DFT results

Na3VBr6 in C2, no. 5 by DFT-r2SCAN => magnetization M 0.20 μ_B/atom
ordered InP0.75As0.25 in I212121, no. 24, neutral In vacancy (V_In) (next to 1 As and 3 P), simulation box of 32 atoms by r2SCAN+D4 => calculated widest DOS gap near the Fermi level EF 0.741 eV, calculated occupied-unoccupied gap 0.000 eV
Nb3Au in P4/mmm, no. 123, Cd dopant on an Au site (Cd_Au), substituted fraction x = 1/8 by DFT-HSE06 (remark: doubtful: it includes the strain energy of another functional's geometry) => substitution energy 0.72 eV
ζ-Fe2N-type CV2(001) surface, slab thickness = 10.0 Å by TASK => calculated energy gap 0.00 eV [experiment: bulk VC0.5 (alloy, orthorhombic, Pbcn): band gap = 0 eV (a metal, no gap)]
CdZn4SSe4 in I-4m2, no. 119 by HSE12 => calculated lowest direct bandgap 2.478 eV, mh* (harmonic average over directions) 0.351 m₀
CuPtSb(110) surface in Cmce, no. 64, slab thickness = 9.8 Å by DFT-r2SCAN => specific surface energy 1.05 J/m^2
GaAl6P4As3 in R3m, no. 160, neutral As vacancy (V_As) (site 2 of 3), simulation box of 42 atoms by r2SCAN+D4 => maximum local spin moment 0.113 Bohr magnetons
mercuric sulfide in Pnma, no. 62 by r2SCAN+D3(BJ) => volume 24.7 Å3/atom [experiment: HgS (F-43m): volume = 25.05 Å³/atom (diffraction)]
NbWSe3Te in P3m1, no. 156, Sb dopant on a Te site (Sb_Te) (site 2 of 2), substituted fraction x = 1/6 by DFT (LDA) => DOS near EF (about ±0.4 eV) 0.554 states/eV per atom
Pt3Pd7 in P-1, no. 2 by DFT-r2SCAN => lattice parameter along the a axis 3.926 Å, lattice parameter b 5.521 Å, lattice constant c 7.317 Å
Hf4TeSe3H4I4 in R3m, no. 160 by MACE-MPA-0+D3(BJ) (machine-learned potential) => volume 21.2 Å3/atom
NpOs2Si2(100) surface in I4/mmm, no. 139, slab thickness = 6.2 Å by DFT-HSE06 => calculated energy gap 0.00 eV
IrAl3 in P63/mmc by DFT (LDA) => DOS near EF (about ±0.4 eV) 0.229 states/eV per atom
Ca2LaAg2Ge2, (11-20) film, about 11 Å thick (on the ordered crystal's own axes), with Cu for the outermost Ag by DFT-PBEsol => average nearest-neighbor distance 2.713 Å, thickness excluding van der Waals radii 9.526 Å, separation between a replacement atom and the closest atom in the rest of the thin film 2.413 Å
YbFe2(10-10) surface in P63/mmc, no. 194, slab thickness = 8.6 Å by DFT-r2SCAN => work function φ 2.96 eV
Nb4InGaC2 in P-6m2, no. 187, neutral In vacancy (V_In), simulation box of 32 atoms by DFT-r2SCAN => mean outward displacement of first-shell atoms from the defect site -0.011 Å, maximum atomic displacement in the host lattice 0.085 Å
YSc4InN6 in Pm, Pb substituting for Sc (site 2 of 4), 1 in 16 by DFT-HSE06 => calculated widest DOS gap near the Fermi level EF 1.228 eV, calculated occupied-unoccupied gap 0.000 eV
NaLaNiWO6 in P21/m, no. 11, Pb dopant on a Na site (Pb_Na), substituted fraction x = 1/4 by DFT-r2SCAN => calculated widest DOS gap near the Fermi level EF 2.163 eV, calculated occupied-unoccupied gap 0.000 eV
NiCu2Sn4(010) surface in C2/m, no. 12, slab thickness = 4.1 Å by vdW-DF2 => work function φ 4.41 eV
La5In3(101) surface in I4/mcm, no. 140, slab thickness = 13.8 Å by DFT-HSE06 (remark: doubtful: it includes the strain energy of another functional's geometry) => specific surface energy 0.83 J/m^2
Cu7Sn in Fm-3m, neutral Cu-on-Sn antisite, 32-atom cell, Sn-rich by DFT-HSE06 (remark: doubtful: it includes the strain energy of another functional's geometry) => defect formation energy -0.09 eV
Ti7TaC4 in R3m, no. 160, Nb dopant on a Ta site (Nb_Ta), substituted fraction x = 1/4 by DFT-HSE06 => DOS near EF (about ±0.4 eV) 0.359 states/eV per atom
Ca4MgSe5 in R-3m by DD-RSH-CAM+SOC => calculated widest DOS gap near the Fermi level EF 3.462 eV, calculated occupied-unoccupied gap 3.462 eV
Y3CuAl3 in P-1, no. 2, Si dopant on an Al site (Si_Al) (next to 2 Al), substituted fraction x = 1/12 by DFT-r2SCAN => substitution energy -1.08 eV
NiAgCu4(10-10) surface in P-3m1, no. 164, slab thickness = 9.0 Å by DFT-HSE06 => DOS near EF (about ±0.2 eV) 0.231 states/eV per atom, spin polarisation near the Fermi level -4.08 %, maximum local spin moment 0.960 Bohr magnetons
Ca2Zn3GaGe4 in C222, no. 21 by DFT-r2SCAN => lattice parameter along the a axis 6.146 Å, lattice parameter b 6.153 Å, lattice constant c 10.37 Å
SrCd2Ge2(100) surface in I4/mmm, no. 139, slab thickness = 8.9 Å by DFT (LDA) => DOS near EF (about ±0.2 eV) 0.470 states/eV per atom
Bi2InSbTe6, (010) film, about 10 Å thick (on the ordered crystal's own axes), with V for the outermost Sb by DFT-HSE06 => calculated energy gap 0.00 eV
wolframite-type scandium orthotantalate(110) surface in P2/c, no. 13, slab thickness = 7.3 Å by GW (G0W0@r2SCAN) => calculated energy gap 6.32 eV
CaLa2Pd, (100) surface slab, film thickness ~11 Å, plane indexed on the ordered lattice, Ba replacing the outermost Ca atoms by DFT-r2SCAN => work function φ 2.48 eV
beta-TaNO in P21/c, Pt substituting for Ta, 1 in 8 by GW (G0W0@r2SCAN) => calculated widest DOS gap near the Fermi level EF 1.231 eV, calculated occupied-unoccupied gap 1.231 eV [experiment: undoped TaNO (P21/c): band gap = 2.4 eV]
perovskite yttrium orthoscandate(001) surface, slab thickness = 8.1 Å by DFT-HSE06 => calculated energy gap 5.04 eV [experiment: YScO3 (amorphous): band gap = 6.0 eV (film)]